Simulation summary

Q: What does DFT (r2SCAN) give for Al7Pt4Sc3 (2 0 -1) in #12?
A: The surface formation energy is 1.55 J m⁻².

Task: estimate the DFT (r2SCAN) result for LaSiTa in #129.
Answer: mean atomic volume 23.3 Å3/atom

Task: estimate the hybrid DFT (HSE06) result for Bi2In2Se5 in #164.
Answer: calculated E_gap 0.75 eV

Task: estimate the r²SCAN+rVV10 result for Au3In20Se32Ti in #42 (remark: the magnetic order is undecided).
Answer: magnetic moment 0.00 μB per atom

Task: estimate the r²SCAN+rVV10 result for AsGa8Sb7 in #216.
Answer: mean atomic volume 27.7 Å3/atom

Task: estimate the HSE06+D3 result for BeHgTe2 in #122.
Answer: calculated smallest valence-to-conduction band separation at the same k-point 1.91 eV, calculated Eg (with SOC) 1.61 eV, theoretical density 7.29 g/cm^3 and formation energy with respect to competing phases 11 meV per atom

Q: What does DFT (LDA) give for AlLu2Ni2 in #71?
A: The mean atomic volume is 16.5 Å3/atom.

Task: estimate the hybrid DFT (HSE06) result for La3O7Pa in #63.
Answer: mean atomic volume 16.3 Å3/atom

Q: What does DFT (r2SCAN) give for STi3 in #63?
A: The mean atomic volume is 15.1 Å3/atom.

Task: estimate the hybrid DFT (HSE06) result for aragonite CaCO3 in Pnma.
Answer: calculated E_gap 6.26 eV

Task: estimate the a hybrid's calculation of manganese's light (HSE06 ΔSCF on r²SCAN+U's structure, scaled to measurement) result for Ca2O3Sr in #164.
Answer: Eem(Mn²⁺) 2.163 eV

Task: estimate the HSE06 with spin-orbit coupling where it matters, averaged at 300 K, over all directions result for AuCu3In4Te8 in #1.
Answer: ⟨mh*⟩ (HSE06) 0.42 m₀